Calculated properties

r²SCAN run on Ir17MgLa27 [P1, no. 1] (remark: the magnetic order is undecided) finished: max. atomic moment = 0.03 μ_B, spontaneous magnetization = 0.01 T, absolute DOS spin polarization at EF = 5 %
r²SCAN run on GaNi2Gd [Pnma, no. 62] (remark: the magnetic order is undecided) finished: max. atomic moment = 7.06 μ_B, spontaneous magnetization = 1.30 T, absolute DOS spin polarization at EF = 6 %, energy gain of the FM state over the most stable alternative spin configuration = 3 meV per magnetic atom
r²SCAN+rVV10 run on MnMoV4 [P4/mmm, no. 123] finished: max. atomic moment = 1.94 μ_B, spontaneous magnetization = 0.00 T, absolute DOS spin polarization at EF = 0.00 %
HSE06 run on FePO4 [Cmcm] finished: max. atomic moment = 4.01 μ_B, spontaneous magnetization = 0.00 T, energy gain of the FM state over the most stable alternative spin configuration = -16 meV per magnetic atom; vs expt.: FePO4 (Pnma): ordered moment 4.15 μB (for Fe, at 2 K, by neutron diffraction, on a powder)
r²SCAN+U run on LiNiPO4 [Cmcm] finished: max. atomic moment = 1.73 μ_B, spontaneous magnetization = 0.00 T, energy gain of the FM state over the most stable alternative spin configuration = -7 meV per magnetic atom; vs expt.: LiNiPO4 (olivine, Pnma): ordered moment 2.2 μB (for Ni)
r²SCAN+U run on FeLiSi3O8 [P-1, no. 2] finished: max. atomic moment = 3.81 μ_B, spontaneous magnetization = 0.00 T, energy gain of the FM state over the most stable alternative spin configuration = -1 meV per magnetic atom
r²SCAN run on Cu3CoY4 [Pmm2, no. 25] (remark: the magnetic order is undecided) finished: max. atomic moment = 1.33 μ_B, spontaneous magnetization = 0.04 T, absolute DOS spin polarization at EF = 18 %, energy gain of the FM state over the most stable alternative spin configuration = 2 meV per magnetic atom
r²SCAN run on Y4Ga3Si [Pmm2] (remark: the magnetic order is undecided) finished: max. atomic moment = 0.12 μ_B, spontaneous magnetization = 0.08 T, absolute DOS spin polarization at EF = 7 %, energy gain of the FM state over the most stable alternative spin configuration = 11 meV per magnetic atom
r²SCAN run on Pt5MnGe [P4/mmm, no. 123] finished: max. atomic moment = 4.10 μ_B, spontaneous magnetization = 0.46 T, absolute DOS spin polarization at EF = 12 %, energy gain of the FM state over the most stable alternative spin configuration = 51 meV per magnetic atom
r²SCAN+U run on Ge2VO6 [C2/c, no. 15] finished: max. atomic moment = 0.80 μ_B, spontaneous magnetization = 0.10 T, energy gain of the FM state over the most stable alternative spin configuration = 1 meV per magnetic atom
r²SCAN+U run on CuCrSbO6 [P42nm] finished: max. atomic moment = 1.69 μ_B, spontaneous magnetization = 0.00 T, energy gain of the FM state over the most stable alternative spin configuration = -92 meV per magnetic atom
r²SCAN run on Cs2CrCl4 [I4/mmm] (remark: the magnetic order is undecided) finished: max. atomic moment = 3.50 μ_B, spontaneous magnetization = 0.21 T, absolute DOS spin polarization at EF = 100 %, energy gain of the FM state over the most stable alternative spin configuration = 0.0 meV per magnetic atom
r²SCAN+U run on V3ZnO8 [Iba2, no. 45] (remark: the magnetic order is undecided) finished: max. atomic moment = 0.70 μ_B, spontaneous magnetization = 0.08 T, energy gain of the FM state over the most stable alternative spin configuration = 0.0 meV per magnetic atom
r²SCAN run on Ru2YO6 [P-31m, no. 162] finished: max. atomic moment = 1.34 μ_B, spontaneous magnetization = 0.00 T, energy gain of the FM state over the most stable alternative spin configuration = -13 meV per magnetic atom
r²SCAN run on SnFeRh2 [I4/mmm, no. 139] finished: max. atomic moment = 3.39 μ_B, spontaneous magnetization = 0.81 T, absolute DOS spin polarization at EF = 8 %, energy gain of the FM state over the most stable alternative spin configuration = 127 meV per magnetic atom; vs expt.: saturation moment per atom 0.925 μB
r²SCAN run on SrIrO4 [C2/c] finished: max. atomic moment = 0.92 μ_B, spontaneous magnetization = 0.00 T, energy gain of the FM state over the most stable alternative spin configuration = -146 meV per magnetic atom
r²SCAN run on gadolinium fluoride [Fm-3m, no. 225] (remark: the magnetic order is undecided) finished: max. atomic moment = 6.91 μ_B, spontaneous magnetization = 1.86 T, energy gain of the FM state over the most stable alternative spin configuration = 0.0 meV per magnetic atom; vs expt.: GdF3 (Pnma): saturation moment per atom 1.75 μB (powder, 2 K, VSM magnetometry)
r²SCAN run on Ir2MgO6 [P42/mnm, no. 136] finished: max. atomic moment = 0.38 μ_B, spontaneous magnetization = 0.00 T, absolute DOS spin polarization at EF = 0.00 %, energy gain of the FM state over the most stable alternative spin configuration = -11 meV per magnetic atom
r²SCAN run on Nb3NiS6 [P6322, no. 182] finished: max. atomic moment = 1.21 μ_B, spontaneous magnetization = 0.00 T, absolute DOS spin polarization at EF = 0.00 %, energy gain of the FM state over the most stable alternative spin configuration = -14 meV per magnetic atom
r²SCAN+rVV10 run on Cu8Mg16PtIn7Se32 [P1] finished: max. atomic moment = 0.81 μ_B, spontaneous magnetization = 0.00 T, absolute DOS spin polarization at EF = 0.00 %, energy gain of the FM state over the most stable alternative spin configuration = -18 meV per magnetic atom
r²SCAN run on Sn16Cu47Fe [Cm, no. 8] (remark: the magnetic order is undecided) finished: max. atomic moment = 2.81 μ_B, spontaneous magnetization = 0.00 T, absolute DOS spin polarization at EF = 0.00 %, energy gain of the FM state over the most stable alternative spin configuration = -2 meV per magnetic atom
r²SCAN+U run on LiNiVO4 [P4122] (remark: the magnetic order is undecided) finished: max. atomic moment = 1.67 μ_B, spontaneous magnetization = 0.34 T, energy gain of the FM state over the most stable alternative spin configuration = 0.0 meV per magnetic atom
r²SCAN run on Fe5CoGa2 [Pbam] finished: max. atomic moment = 2.72 μ_B, spontaneous magnetization = 1.72 T, absolute DOS spin polarization at EF = 1 %, energy gain of the FM state over the most stable alternative spin configuration = 135 meV per magnetic atom
r²SCAN+U run on wolframite-type manganese molybdate finished: max. atomic moment = 4.11 μ_B, spontaneous magnetization = 0.00 T, energy gain of the FM state over the most stable alternative spin configuration = -6 meV per magnetic atom
r²SCAN run on TiAg3La2Ca3F18 [P1, no. 1] (remark: the magnetic order is undecided) finished: max. atomic moment = 0.76 μ_B, spontaneous magnetization = 0.03 T, energy gain of the FM state over the most stable alternative spin configuration = 0.0 meV per magnetic atom
r²SCAN+U run on Ni(VO)2(PO4)2·4H2O [I4/m] (remark: the magnetic order is undecided) finished: max. atomic moment = 1.72 μ_B, spontaneous magnetization = 0.18 T, energy gain of the FM state over the most stable alternative spin configuration = 0.0 meV per magnetic atom
r²SCAN+U run on Lu24Cu23SbO72 [P-1] (remark: the magnetic order is undecided) finished: max. atomic moment = 0.60 μ_B, spontaneous magnetization = 0.02 T
r²SCAN run on IrFe2 [Cmcm, no. 63] finished: max. atomic moment = 3.21 μ_B, spontaneous magnetization = 2.09 T, absolute DOS spin polarization at EF = 31 %, energy gain of the FM state over the most stable alternative spin configuration = 76 meV per magnetic atom
r²SCAN run on Mg2MnGa3 [Cmcm] finished: max. atomic moment = 3.18 μ_B, spontaneous magnetization = 0.00 T, absolute DOS spin polarization at EF = 0.00 %, energy gain of the FM state over the most stable alternative spin configuration = -54 meV per magnetic atom
r²SCAN+rVV10 run on TcSn7Ag16Se16S8 [Pm, no. 6] finished: max. atomic moment = 0.55 μ_B, spontaneous magnetization = 0.00 T, energy gain of the FM state over the most stable alternative spin configuration = -5 meV per magnetic atom
r²SCAN run on Co5Mn [P-3m1, no. 164] finished: max. atomic moment = 3.32 μ_B, spontaneous magnetization = 2.20 T, absolute DOS spin polarization at EF = 66 %, energy gain of the FM state over the most stable alternative spin configuration = 160 meV per magnetic atom
r²SCAN+rVV10 run on Ga7In8CoSb16 [I-42m, no. 121] finished: max. atomic moment = 2.04 μ_B, spontaneous magnetization = 0.03 T, absolute DOS spin polarization at EF = 26 %, energy gain of the FM state over the most stable alternative spin configuration = 46 meV per magnetic atom